First-principles data

Formula; Space group; System; Method; Remark; Result; observed
Na2MnO3; C2/m, No. 12; -; rSCAN; not the ground state; largest spin moment on one atom 2.889 μB; -
Pr2NiTiO6; Fm-3m, No. 225; -; PBEsol+U; -; magnetic moment 0.60 μB per atom; -
SrCaAsI; Pmm2; -; r2SCAN meta-GGA; -; electron effective mass 0.31 electron masses; -
Y3Sc4N7; R-3m, No. 166; R-3m ordering, 43% unlike pairs; DFT-LDA; doubtful: it includes the strain energy of another functional's geometry; formation energy -2.40 eV per atom; -
RbLaHfZrO6; Cm; +4.5% shear strain between [010] and [001]; HSE06@PBE; -; calculated smallest direct gap 5.484 eV; -
PbRu2NbO6; P4/mmm, No. 123; -; HSE06 hybrid DFT; -; largest spin moment on one atom 0.764 μB; -
NiCl2; -; sheet, on the lattice of ZnCl2; DFT (PBE); without LO-TO splitting; highest zone-center phonon 249 cm⁻¹; -
VSeTe; -; 2D form; DFT (PBEsol); doubtful; work function 5.33 eV; -
ordered Ta0.5Nb0.5Co3; P4/mmm, No. 123; -; DFT (PBEsol); -; "elastic constant C33 406.9 GPa; elastic constant C44 184.5 GPa"; -
Sc2O3; R-3c; -; PET-OMat-S+D3(BJ) (machine-learned potential); -; volume 11.7 Å³ per atom; Sc2O3 (Ia-3): volume 11.80 Å³/atom (diffraction)
La2Cu2In; P4/mbm, No. 127; -; DFT (PBE); -; formation energy -0.35 eV per atom; -
Cs2SnGeI6; P4/m; -2% uniaxial strain along [001]; LAK; -; calculated band gap 0.57 eV; Cs2SnGeI6 (alloy, R3m): band gap 1.5 eV (film, optical absorption)